Compound; Symmetry; Case; lab value; Method; Remark; Result
CuNb2CS2; No. 156; under 10 GPa; -; SevenNet-0 (machine-learned potential); -; lowest Γ-point phonon frequency excluding acoustic modes (imaginary reported as negative) 83.30 1/cm
Ca3Se2Te; No. 164; -; -; SOGGA; -; lowest Γ-point phonon frequency excluding acoustic modes (imaginary reported as negative) 83.81 1/cm
AgAuNi2; No. 225; using the Ni2AuSn cell parameters; -; DFT-PBEsol; -; lowest Γ-point phonon frequency excluding acoustic modes (imaginary reported as negative) 120.7 1/cm
Ga4ScLuS8; No. 12; -; -; DFT-HSE06; -; lowest Γ-point phonon frequency excluding acoustic modes (imaginary reported as negative) 43.21 1/cm
Al2In2PSb3; No. 115; -; -; DFT-r2SCAN; -; lowest Γ-point phonon frequency excluding acoustic modes (imaginary reported as negative) 48.99 1/cm
Ag2Hf; No. 129; under 5 GPa; -; DFT-r2SCAN; -; lowest Γ-point phonon frequency excluding acoustic modes (imaginary reported as negative) 69.33 1/cm
BaZn3; P4/mmm; -; -; PET-OMat-S (machine-learned potential); -; lowest Γ-point phonon frequency excluding acoustic modes (imaginary reported as negative) 64.35 1/cm
Ti4Cr; I4/m; -; -; DFT-HSE06; -; lowest Γ-point phonon frequency excluding acoustic modes (imaginary reported as negative) 92.31 1/cm
InTa3; No. 123; under biaxial strain of +1.2% in the (100) plane; -; PET-MAD-S 1.6 (machine-learned potential); -; lowest Γ-point phonon frequency excluding acoustic modes (imaginary reported as negative) 105.4 1/cm
TaBiSrBaO6; No. 8; -; -; DFT-r2SCAN; -; lowest Γ-point phonon frequency excluding acoustic modes (imaginary reported as negative) -29.47 1/cm
InRb3H6; No. 225; -; -; PET-OMat-S (machine-learned potential); -; lowest Γ-point phonon frequency excluding acoustic modes (imaginary reported as negative) -224.2 1/cm
FrCs3I4; Cmmm; -; -; DFT-HSE06; -; lowest Γ-point phonon frequency excluding acoustic modes (imaginary reported as negative) 19.72 1/cm
Pt2Cu5Ni; I4/mmm; -1% biaxial strain in the (100) plane; -; DFT-PBEsol; -; lowest Γ-point phonon frequency excluding acoustic modes (imaginary reported as negative) 67.56 1/cm
cubic CaZrF6; Fm-3m; +2.4% biaxial strain in the (001) plane, other dimensions held; -; DFT-PBEsol; -; "lowest Γ-point phonon frequency excluding acoustic modes (imaginary reported as negative) 60.79 1/cm; ⟨ε∞⟩ 1.957; orientationally averaged refractive index in the long-wavelength limit 1.399; optical birefringence (extraordinary minus ordinary) 0.000"
Mn2VAl3; P4/mmm; -; -; DFT-r2SCAN; -; lowest Γ-point phonon frequency excluding acoustic modes (imaginary reported as negative) 136.7 1/cm
MoCs2OF5; No. 107; ε_biax = -3.6% in the (001) plane, all other strains zero; -; DFT-PBEsol; -; lowest Γ-point phonon frequency excluding acoustic modes (imaginary reported as negative) 62.39 1/cm
In5GaS8; I-4; at 8 GPa; -; PET-OMAD-S (machine-learned potential); doubtful: it relaxed to a cell whose proportions differ from the given one's by over 8%; lowest Γ-point phonon frequency excluding acoustic modes (imaginary reported as negative) -44.42 1/cm
GaFeMn2; No. 216; -; -; PET-OMat-S (machine-learned potential); -; lowest Γ-point phonon frequency excluding acoustic modes (imaginary reported as negative) 198.7 1/cm
MgCd3SeTe3; R3m; -; -; DFT-PBEsol; -; lowest Γ-point phonon frequency excluding acoustic modes (imaginary reported as negative) 23.77 1/cm
KNa2PO3S; Cm; -1.5% biaxial strain in the (001) plane, other dimensions held; -; DFT-PBEsol; -; "lowest Γ-point phonon frequency excluding acoustic modes (imaginary reported as negative) 88.92 1/cm; ⟨ε∞⟩ 2.839; orientationally averaged refractive index in the long-wavelength limit 1.685"
Zn4SSe2Te; No. 121; -3% [001] uniaxial strain; -; DFT-PBEsol; -; lowest Γ-point phonon frequency excluding acoustic modes (imaginary reported as negative) 65.98 1/cm
magnesium metasilicate post-perovskite; No. 63; +2% [010] uniaxial strain; "unstrained MgSiO3 (Pbca): electronic permittivity 2.69 (along b, 60 K, polarised infrared reflectance); unstrained MgSiO3 (enstatite): refractive index 1.65 (approximate average index)"; DFT-PBEsol; -; "lowest Γ-point phonon frequency excluding acoustic modes (imaginary reported as negative) 190.4 1/cm; ⟨ε∞⟩ 3.438; orientationally averaged refractive index in the long-wavelength limit 1.854"
GaRbTe2; No. 140; -; -; DFT-PBEsol; -; lowest Γ-point phonon frequency excluding acoustic modes (imaginary reported as negative) 48.92 1/cm
Zn2CdS2Se; No. 21; ε_biax = +1.5% in the (001) plane, all other strains zero; -; DFT-PBEsol; -; lowest Γ-point phonon frequency excluding acoustic modes (imaginary reported as negative) 32.45 1/cm